First-principles data

Crystal  Symmetry  System  Theory  Remark  Result  expt.
alpha-elemental tin  -  -  PBEsol+D3(BJ)  -  density of states within about 0.2 eV of the Fermi energy 0.065 states/eV per atom  -
Ti3NbN4  Pm-3m  -  r2SCAN meta-GGA  -  density of states within about 0.2 eV of the Fermi energy 0.425 states/eV per atom; modulus of rigidity (Hill average) 206.6 GPa; Young's modulus E in the Hill approximation 505.4 GPa; C11 691.4 GPa; C12 111.3 GPa; C44 164.1 GPa  -
alpha-titanium  P6₃/mmc, hexagonal  at 5 GPa  DFT (PBEsol)  -  density of states within about 0.2 eV of the Fermi energy 1.020 states/eV per atom; ⟨vF⟩ 2.666 10⁵ m/s; modulus of rigidity (Hill average) 46.08 GPa; Young's modulus E in the Hill approximation 124.3 GPa; C11 198.6 GPa; C12 109.2 GPa  Ti (P63/mmc) at ambient pressure: shear modulus = 43.4 GPa (single crystal, Hill average of measured single-crystal constants), C11 = 160 GPa (experimental value quoted from Landolt-Börnstein); Ti (hcp alpha, P63/mmc) at ambient pressure: C12 = 92 GPa (single crystal, ultrasonic); Ti (hcp, P63/mmc) at ambient pressure: Young's modulus = 116 GPa (293 K)
CsCl-type CuY  -  -  DFT (PBEsol)  -  density of states within about 0.2 eV of the Fermi energy 0.581 states/eV per atom; ⟨vF⟩ 5.862 10⁵ m/s; modulus of rigidity (Hill average) 38.01 GPa; Young's modulus E in the Hill approximation 98.19 GPa; C11 125.0 GPa; C12 55.34 GPa  C11 = 113.4 GPa (300 K, experiment quoted from Morris et al. 2004), C12 = 48.4 GPa (300 K, experiment quoted from Morris et al. 2004)
CsCl-type AgSc  -  uniaxial [001] strain of +2%  DFT (PBE)  -  density of states within about 0.2 eV of the Fermi energy 0.876 states/eV per atom; ⟨vF⟩ 4.240 10⁵ m/s; polarization-averaged intraband plasma energy 4.806 eV; ab-plane unscreened plasma frequency 4.775 eV; c-axis unscreened plasma energy 4.867 eV; product of resistivity and electron mean free path, averaged over directions 10.65 10⁻¹⁶ Ω m²  -
TiWC₂  P4̄m2, tetragonal  fixed WSiC₂ cell  SCAN  -  density of states within about 0.2 eV of the Fermi energy 0.366 states/eV per atom; ⟨vF⟩ 5.701 10⁵ m/s  -
PdCa₂O₃  Immm, orthorhombic  fixed Sr₂PdO₃ cell  DFT-LDA  doubtful  density of states within about 0.2 eV of the Fermi energy 0.126 states/eV per atom  -
CdO  Fm-3m  -0.75% biaxial strain in the (111) plane  DFT-LDA  doubtful  density of states within about 0.2 eV of the Fermi energy 0.044 states/eV per atom  -